r2SCAN gives LiCa2YO4 (space group Fmm2, no. 42) a calculated band gap of 4.64 eV. evGW0 predicts that AgBSe2 (space group I-42d, no. 122) has a calculated band gap of 2.80 eV. HSE06 gives ZnIn2S4 (space group R3m) a calculated band gap of 1.08 eV. In the lab, ZnIn2S4 (phase not stated) shows a band gap of 2.2 eV. DD-r²SCANH with spin-orbit coupling predicts that AcBrCl2 (space group Cmcm) has a calculated band gap of 6.34 eV. an optimally tuned hybrid with spin-orbit coupling predicts that CuAlSeS (space group Pmm2, no. 25) has a calculated band gap of 2.54 eV. HSE06 gives BeIBr (space group Pmm2, no. 25) a calculated band gap of 3.50 eV. HSE06 predicts that SrThO3 (space group Pm-3m) has a calculated band gap of 3.41 eV. HSE06 predicts that WSb2O6 (space group Fmm2, no. 42) has a calculated band gap of 3.22 eV. Experiment gives WSb2O6 (P-1) a band gap of 2.42 eV (nanostructure, UV-vis absorption edge of a suspension). PBEsol predicts that SrAlTcO6 (space group F-43m, no. 216) has a calculated band gap of 0.56 eV. DD-r²SCANH with spin-orbit coupling predicts that ZnCN2 (space group I-42d, no. 122) has a calculated band gap of 6.10 eV. Experimentally, it has a band gap of 4.32 eV (indirect gap). HSE06 predicts that Pr4O4Se3 (space group Amm2, no. 38) (remark: 4f levels left out) has a calculated band gap of 2.23 eV. In experiments on Pr4O4Se3 (Amm2), the optical gap is 1.9 eV (roughly, at an unstated temperature, by diffuse reflectance). r²SCAN+rVV10 predicts that SrCaSn (space group P4/nmm) has a calculated band gap of 0.43 eV. DD-r²SCANH with spin-orbit coupling predicts that Na6ZrO5 (space group I4mm, no. 107) has a calculated band gap of 5.93 eV. HSE06 predicts that Ca2TiGeO6 (space group P2_1/m, no. 11) has a calculated band gap of 4.56 eV. HSE06 predicts that Li2CeBr4Cl2 (space group C2/m, no. 12) has a calculated band gap of 2.21 eV. DD-RSH-CAM with spin-orbit coupling gives Ba3Ti2GeO9 (space group Cm, no. 8) a calculated band gap of 4.85 eV. LDA gives Sc2TcIn (space group Fm-3m, no. 225) a calculated band gap of 0.00 eV. r2SCAN predicts that BiScO4 (space group P2/c, no. 13) has a calculated band gap of 1.56 eV. HSE06 predicts that alpha-quartz GeO2 (space group P3_121, no. 152) has a calculated band gap of 5.49 eV. Experiment gives it a band gap of 6.6 eV (hexagonal, quartz type). HSE06 predicts that SnCl3 (space group P31c) has a calculated band gap of 3.24 eV. HSE06 gives IrPS (space group Pca2_1, no. 29) a calculated band gap of 2.57 eV. HSE06 gives Cr2SeSCl2 (space group Pmm2) a calculated band gap of 1.36 eV. HSE06 gives RbGeCl2F (space group Cm) a calculated band gap of 3.90 eV. r²SCANh predicts that NbMoO5(OH) (space group Pc, no. 7) has a calculated band gap of 3.85 eV.